First-principles data

AsFeNb (F-43m) was studied in r2SCAN meta-GGA, where its ΔHf equals -0.45 eV/atom.
Within r2SCAN meta-GGA, cubic perovskite CsCdF3 (Pm-3m) is found to have a ΔHf of -2.73 eV/atom.
Within vdW-DF3-opt2, InGe2SCl (P3m1) is found to have a ΔHf of -0.46 eV/atom.
Within r2SCAN meta-GGA, CoP2V (P-3m1) is found to have a ΔHf of -0.68 eV/atom.
Within r2SCAN meta-GGA, BNbNi (Cmcm) is found to have a ΔHf of -0.59 eV/atom.
Within r2SCAN meta-GGA, CaPd4Y3 (Im-3m) is found to have a ΔHf of -0.83 eV/atom.
Within r2SCAN+rVV10, Br3HS3Zr2 (P1) is found to have a ΔHf of -1.40 eV/atom.
Within r2SCAN+rVV10, CsCuBr4 (I4/mcm) is found to have a ΔHf of -0.80 eV/atom.
Within r2SCAN meta-GGA, H8MnY (I-4m2) is found to have a ΔHf of -0.20 eV/atom.
Within r2SCAN meta-GGA, LaCu2Si2 (I4/mmm) is found to have a ΔHf of -0.61 eV/atom.
cubic Laves phase Pt2Y was studied in r2SCAN+rVV10, where its ΔHf equals -1.16 eV/atom.
Experiment gives K2MoO4 (C2/m) a formation enthalpy of -1499 kJ/mol (monoclinic). potassium molybdate (C2/m) was studied in r2SCAN+rVV10, where its ΔHf equals -2.30 eV/atom.
In the lab, MgAg (Pm-3m) shows a formation enthalpy of -37.6 kJ/mol, or -0.195 eV/atom (B2). B2 MgAg (Pm-3m) was studied in DFT (PBE), where its ΔHf equals -0.25 eV/atom.
Within r2SCAN+rVV10, H6InIrRb2 (Fm-3m) is found to have a ΔHf of -0.28 eV/atom.
InSn2F5 (P-1) was studied in r2SCAN meta-GGA, where its ΔHf equals -2.24 eV/atom.
Within r2SCAN meta-GGA, LiScSi (P-62m) is found to have a ΔHf of -0.60 eV/atom.
IrMgPtSc (F-43m) was studied in r2SCAN meta-GGA, where its ΔHf equals -0.96 eV/atom.
Within r2SCAN meta-GGA, Ti2Hg5C (P-3m1) is found to have a ΔHf of -0.32 eV/atom.
Within r2SCAN meta-GGA, C2N4Th (P4/mmm) is found to have a ΔHf of -0.74 eV/atom.
When In2S3 (I41/amd) is measured, the formation enthalpy is -360 kJ/mol (298 K, thermochemical tables). indium sulfide (Cm) was studied in HSE06 hybrid DFT, where its ΔHf equals -0.66 eV/atom.
Within r2SCAN meta-GGA, SrSnN2 (P63/mmc) is found to have a ΔHf of -0.41 eV/atom.
Within r2SCAN meta-GGA, Ba2O6TeTl (Fm-3m) is found to have a ΔHf of -1.97 eV/atom.
B2La3N3 (Cm) was studied in r2SCAN meta-GGA, where its ΔHf equals -1.26 eV/atom.
When MgH2 (P42/mnm) is measured, the formation enthalpy is -76.1 kJ/mol, or -0.263 eV/atom (298 K). Within r2SCAN meta-GGA, α-MgH2 (P42/mnm) is found to have a ΔHf of -0.27 eV/atom.
Within vdW-DF3-opt2, AgH2Li3 (P-3m1) is found to have a ΔHf of -0.35 eV/atom.
Within r2SCAN+rVV10, LiTaN2 (R-3m) is found to have a ΔHf of -1.27 eV/atom.
Ag4Bi2Sr (R-3m) was studied in optB86b-vdW, where its ΔHf equals -0.21 eV/atom.
Within optB86b-vdW, AgFO2Ti perovskite is found to have a ΔHf of -2.27 eV/atom.
GeOs4Si3 (R3) was studied in r2SCAN meta-GGA, where its ΔHf equals -0.24 eV/atom.
Within DFT (PBEsol), CaMgPd (P4/nmm) is found to have a ΔHf of -0.54 eV/atom.
Within r2SCAN meta-GGA, KNa(IO3)2 (R3) is found to have a ΔHf of -0.96 eV/atom.
B2O8PTa (R3) was studied in r2SCAN+rVV10, where its ΔHf equals -2.56 eV/atom.